Simulation summary

Compound  Space group  Case  Theory  Remark  Result  expt.
ζ-Nb₄C₃  -  -  PBEsol  -  cell length a 3.123 Å; c-axis lattice parameter 30.43 Å  a = 3.14, c = 30.1 Å (laitakarite type)
BiSb₃Te₆  P1, #1  -  PBE+D3(BJ)  -  cell length a 4.300 Å; unit cell dimension b 7.457 Å; c-axis lattice parameter 10.29 Å  -
YNbB₄  Pmmm, #47  -  PBEsol  -  cell length a 3.151 Å; unit cell dimension b 3.519 Å; c-axis lattice parameter 5.518 Å  -
RhSi  P2₁/c, #14  -  PBE  -  cell length a 4.608 Å; unit cell dimension b 4.596 Å; c-axis lattice parameter 5.613 Å; mass density 8.093 g/cm^3; average nearest-neighbour interatomic distance 2.421 Å; angle between the a and c axes of the conventional cell 115.3 °  a = 4.589, b = 4.573, c = 5.524 Å (powder, on the paper's own axes); RhSi (B20, P213): density = 8.5 g/cm³ (X-ray density)
SrMn₂As₂  P3̄m1, #164  Ge substituting for As, 1 in 12  PBEsol  not the ground state  cell length a 3.952 Å; c-axis lattice parameter 7.270 Å; average distance from the dopant site to its 4 nearest neighbors 2.409 Å; volume change per atom 0.200 %  -
CrGaS₂Br₂  Pmm2, #25  -  rev-vdW-DF2  -  cell length a 3.551 Å; unit cell dimension b 4.819 Å; c-axis lattice parameter 7.965 Å  -
Fe₂AlB₂ MAB phase  -  C substituting for B, 10% C  PBE  -  cell length a 2.892 Å; unit cell dimension b 11.02 Å; c-axis lattice parameter 2.864 Å; average distance from the dopant site to its 2 nearest neighbors 1.651 Å; volume change per atom -0.361 %  -
Pt3PdSi4  Pm  -  PBEsol  -  cell length a 5.557 Å; unit cell dimension b 3.588 Å; c-axis lattice parameter 5.940 Å  -
Sr4Ti3O10  I4/mmm  N substituting for O (site 1 of 4), 5% N  PBEsol  -  cell length a 3.903 Å; c-axis lattice parameter 27.98 Å; average distance from the dopant site to its 2 nearest neighbors 1.949 Å; volume change per atom 0.614 %  -
TaNbC₂  P6̄m2, #187  -  LDA  -  cell length a 3.672 Å; c-axis lattice parameter 4.365 Å  -
YScN₂  P4/nmm, #129  -  r2SCAN  -  cell length a 3.349 Å; c-axis lattice parameter 9.393 Å; mass density 5.101 g/cm^3; average nearest-neighbour interatomic distance 2.256 Å; minimum nearest-neighbour distance 2.170 Å  -
PtPdGe2  Pmn21  -  PBE  -  cell length a 3.688 Å; unit cell dimension b 5.813 Å; c-axis lattice parameter 6.234 Å; mass density 11.10 g/cm^3; average nearest-neighbour interatomic distance 2.512 Å; minimum nearest-neighbour distance 2.506 Å  -
HfTiC2  R-3m  N substituting for C, 1 in 14  r2SCAN  -  cell length a 3.176 Å; c-axis lattice parameter 15.49 Å; average distance from the dopant site to its 6 nearest neighbors 2.249 Å; volume change per atom -0.473 %  -
InGaZnO4  R3m  Sn substituting for Ga, 1 in 4  PBE  -  cell length a 3.407 Å; c-axis lattice parameter 26.38 Å; average distance from the dopant site to its 5 nearest neighbors 2.059 Å; volume change per atom 3.704 %  -
InGaO3  R32  Zn substituting for In, 12.5% Zn  PBEsol  -  cell length a 5.260 Å; c-axis lattice parameter 13.88 Å; average distance from the dopant site to its 6 nearest neighbors 2.137 Å; volume change per atom -1.145 %  -
defect chalcopyrite HgGa₂S₄  -  In substituting for Hg, 1 in 5  PBE  -  cell length a 5.708 Å; c-axis lattice parameter 10.34 Å; average distance from the dopant site to its 4 nearest neighbors 2.584 Å; volume change per atom 1.593 %  -
SnGeHf₂O₈  Cmm2, #35  -  PBE  -  cell length a 6.735 Å; unit cell dimension b 6.744 Å; c-axis lattice parameter 6.341 Å  -
CdZnO₂  P3m1, #156  -  PBEsol  -  cell length a 3.370 Å; c-axis lattice parameter 5.615 Å; mass density 6.309 g/cm^3; average nearest-neighbour interatomic distance 2.013 Å; avg. distance from Cd to its 4 NNs 2.161 Å  -
TaSi₂  P3₁12, #151  Nb substituting for Ta, 1 in 9  PBEsol  -  cell length a 4.763 Å; c-axis lattice parameter 6.562 Å; average distance from the dopant site to its 10 nearest neighbors 2.688 Å; volume change per atom 0.043 %  -
ZnSe  -  (110) surface slab, about 10 Å thick  PBEsol  -  cell length a 3.981 Å; unit cell dimension b 5.631 Å; average nearest-neighbour interatomic distance 2.401 Å; geometric thickness (center to center of the outermost atoms) 8.299 Å  -
HfSTe  P6̄m2, #187  Cl substituting for S, 1 in 8  PBE+D3(BJ)  -  cell length a 3.616 Å; c-axis lattice parameter 13.08 Å; average distance from the dopant site to its 3 nearest neighbors 2.752 Å; volume change per atom 0.884 %  -
Si₇Ge  P4̄3m, #215  P substituting for Ge, 1 in 4  r2SCAN  -  cell length a 5.454 Å; average distance from the dopant site to its 4 nearest neighbors 2.343 Å; volume change per atom -1.162 %  -
hP12-WB2  P63/mmc  -  PBEsol  -  cell length a 3.002 Å; c-axis lattice parameter 13.96 Å  a = 2.984, c = 13.886 Å (polycrystal, powder XRD)
Ti₂CN  P4/mmm, #123  O substituting for N, 25% O  PBE  -  cell length a 3.037 Å; c-axis lattice parameter 4.293 Å; average distance from the dopant site to its 6 nearest neighbors 2.197 Å; volume change per atom 0.387 %  -